[DFT (PBE)] CrCl3, Mg substituting for Cr in a sheet, 1 in 8: cell spin magnetic moment = 20 μ_B, maximum spin magnetic moment on a single atom = 2.705 μ_B
[HSEsol] rhombohedral Pb2SSe in R-3m, neutral lead vacancy (V_Pb), 28-site supercell: calculated largest Eg near the Fermi energy = 1.127 eV, calculated energy gap between occupied and unoccupied states = 0.000 eV [measured: undoped PbS0.5Se0.5 (alloy, Fm-3m): band gap = 0.33 eV (300 K)]
[r2SCAN meta-GGA] trigonal CsLi3S2 in P-3m1, phosphorus dopant on a sulfur site (P_S), 1/12 substitution: cell spin magnetic moment = 1 μ_B, maximum spin magnetic moment on a single atom = 0.347 μ_B
[DFT (PBEsol)] tetragonal zinc tin antimonide in P-4m2, (001) face, t_film = 18.8 Å: nearest-neighbor distance averaged over all atoms = 2.870 Å, slab thickness between the outermost nuclei = 18.39 Å, shortest nearest-neighbor distance = 2.822 Å
[HSE06@PBE] Cd3SSe2 in I-4m2: calculated smallest direct gap = 1.491 eV
[DFT (PBEsol)] InAlO3 in R32 (remark: doubtful): harmonic mean of the directional hole effective masses = 1.748 m_e
[AM05] orthorhombic SnGeTi2O8 in Pmmm: formation enthalpy = -2.37 eV per atom
[MACE-MPA-0+D3(BJ) (machine-learned potential)] Ga2SeS in R3m, sheet, 3 layers: cleavage energy Ecl = 0.33 J/m^2
[vdW-DF-C09] monoclinic Bi4SeS5 in Pm: mean atomic volume = 26.2 A^3/atom
[DFT-LDA] trigonal Hf3W3C2N4 in P321: formation enthalpy = -0.99 eV per atom
[PW91+U] monoclinic Ca2Mn3O8 in C2/m: maximum spin magnetic moment on a single atom = 3.037 μ_B [measured: ordered moment = 2.5 μB (for Mn, give or take 0.2, the larger of two Mn sites' moments, at 4 K, by neutron diffraction, on a powder)]
[DFT (PBE)] trigonal SnGe2SeTe2 in P3m1: calculated smallest direct gap = 0.537 eV
[DFT (PBEsol)] Al3GaN4, sheet: electron affinity χ = 2.54 eV
[DFT (PBE)] monoclinic Ta3GeSi5 in C2: density of states within about 0.4 eV of the Fermi energy = 0.308 states/eV per atom
[DFT (PBE)] hexagonal TaWS2Se2 in P-6m2 (remark: doubtful): density of states within about 0.4 eV of the Fermi energy = 0.376 states/eV per atom
[DFT (PBEsol)] AgAlTe2 in Pm, Pt substituting for Ag (site 2 of 4), 1 in 8: cell length a = 7.414 Å, lattice parameter b = 7.776 Å, c-axis length = 7.421 Å, average bond length at the dopant site (5 nearest neighbors) = 2.604 Å, ΔV/V (per-atom volumes) = -0.827 %